Computed values

Q: What does LDA+U give for C2H8MnN2O4Te2 (P21/c, #14) (at 8 GPa)?
A: The maximum local spin moment is 4.559 μB.

Task: estimate the r2SCAN meta-GGA result for In1 N4 Sc1 Y2 (Cmmm, #65).
Answer: bulk modulus B 178 GPa

Task: estimate the DFT (PBEsol) result for a sheet of Re2S2SeTe (on the lattice of W2S2SeTe) (remark: doubtful).
Answer: work function φ 4.66 eV

Q: What does r2SCAN meta-GGA give for Co1 Cu1 In1 Sb1 (P2/m, #10)?
A: The shortest Cu–neighbor distance in the first coordination shell is 2.517 Å and the longest center-to-vertex distance in the Cu coordination polyhedron is 2.707 Å.

Task: estimate the PET-MAD-S 1.6 (machine-learned potential) result for Pb5HgS6 (C2/m).
Answer: average volume per atom 25.9 Å3/atom

Task: estimate the PET-MAD-S 1.6 (machine-learned potential) result for Cs3 F6 Sc1 (Fm-3m, #225).
Answer: E_form -3.56 eV/atom

Task: estimate the r²SCAN+SOC result for IrIn2 (Fddd).
Answer: DOS near EF (about ±0.4 eV) 0.530 states/eV per atom

Task: estimate the HSE06 hybrid DFT result for Zn4SiGe3O12 (Cm).
Answer: theoretical bandgap energy 4.73 eV

Task: estimate the MACE-MPA-0 (machine-learned potential) result for AgCuO2 (P21/c).
Answer: average volume per atom 12.4 Å3/atom
In the lab, it shows a volume of 11.88 Å³/atom (diffraction).

Q: What does r²SCAN+D3(BJ) give for C30H16N9 (P-1)?
A: The E_form is 0.15 eV/atom.

Q: What does r2SCAN meta-GGA give for Mg1 Pb1 S4 Sn2 (Cmmm, #65) (on the lattice of PbMgSn2Se4)?
A: The bulk modulus B is 38 GPa.

Task: estimate the HSE06+D3 result for SnI3 (R-3).
Answer: theoretical bandgap energy 2.63 eV

Q: What does MS-PBEl give for Bi1 Li1 Sr1 (P-6m2, #187)?
A: The average volume per atom is 31.1 Å3/atom.

Q: What does DFT (PBEsol) give for MoRuCu (I4mm)?
A: The wavenumber of the lowest-lying optical phonon at the Brillouin zone centre (negative if imaginary) is 172.9 1/cm.

Q: What does DFT (PBEsol) give for ordered Zr0.75Hf0.25O2 (Pmm2, #25) (+4.5% shear strain between [100] and [010])?
A: The strain energy Es is 12.12 meV per atom and the shear stress is 7.796 GPa.

Task: estimate the PET-OMat-S (machine-learned potential) result for Cr1 Rh2 Zr1 (Pmmm, #47).
Answer: bulk modulus B 163 GPa

Task: estimate the SevenNet-0 (machine-learned potential) result for Co2 Fe1 Pb1 (Fm-3m, #225).
Answer: E_form 0.32 eV/atom

Q: What does r2SCAN meta-GGA give for Hf4 Ti1 W1 (Amm2, #38)?
A: The average volume per atom is 20.4 Å3/atom.

Task: estimate the HSE06 hybrid DFT result for Ba2 O5 Y2 (P21/c, #14) (remark: doubtful: the cell's symmetry or starting geometry may have kept it from a lower structure).
Answer: theoretical lowest direct band-gap energy E_dir 4.238 eV and median energy of optical transitions 9.489 eV

Q: What does r2SCAN meta-GGA give for Hf1 O5 W1 (Pm, #6) (remark: doubtful)?
A: The average electron effective mass is 1.13 m₀.

Q: What does r²SCANh give for Al1 N1 O8 Sc4 Si1 (P21/c, #14)?
A: The theoretical bandgap energy is 5.07 eV.

Q: What does SevenNet-l3i5 (machine-learned potential) give for Ba2ScO4 (I4/mmm)?
A: The single-crystal elastic constant C44 is 34.97 GPa, the isotropic Poisson ratio (VRH) is 0.299, the aggregate compressional wave velocity VP is 5.141 km/s, the polycrystalline shear wave velocity is 2.754 km/s and the Debye characteristic temperature from elastic data is 354.6 K.

Task: estimate the r²SCAN+rVV10 result for Nb2 Pt3 S8 (P-3m1, #164) (remark: doubtful).
Answer: directional harmonic mean hole mass ⟨1/mh*⟩⁻¹ 1.851 m₀

Q: What does rVV10 give for C12H12Cl4AuN2 (P-1, #2) (at 2 GPa)?
A: The average volume per atom is 10.7 Å3/atom.